r²SCAN+U gives triclinic Ca3Fe4Mo6O24 (space group P-1) a volume of 14.8 Å³/atom.
DFT (r2SCAN) gives tetragonal Hf4Pd (space group I4/mmm) a volume of 20.7 Å³/atom.
In the lab, Na2Cu(CO3)2·3H2O (P21/c) shows a volume of 10.16 Å³/atom (diffraction). r²SCAN+rVV10 predicts that monoclinic Na2Cu(CO3)2·3H2O (space group P21/c) has a volume of 9.8 Å³/atom.
r²SCAN+U+rVV10 predicts that orthorhombic Cs3WCl8 (space group Cmc21) has a volume of 32.2 Å³/atom.
DFT (r2SCAN) gives La2PdAu3As4 (space group P-4m2) a volume of 21.3 Å³/atom.
DFT (r2SCAN) gives orthorhombic IrGaB (space group Cmcm) a volume of 12.6 Å³/atom.
DFT (r2SCAN) predicts that rhombohedral LaGaF6 (space group R-3m) has a volume of 12.1 Å³/atom.
DFT (r2SCAN) gives Eu2RhIr3 (space group R-3m) a volume of 18.4 Å³/atom.
DFT (r2SCAN) gives tetragonal LaZn4Ga3 (space group P4/mmm) a volume of 18.5 Å³/atom.
DFT (r2SCAN) gives monoclinic Cs4As2O7 (space group C2) a volume of 21.9 Å³/atom.
DFT (r2SCAN) gives tetragonal Ba2SrAg2 (space group P4/mbm) a volume of 38.5 Å³/atom.
r²SCAN+rVV10 gives tetragonal titanium(IV) fluoride (TiF4) (space group I4/mmm) a volume of 11.8 Å³/atom.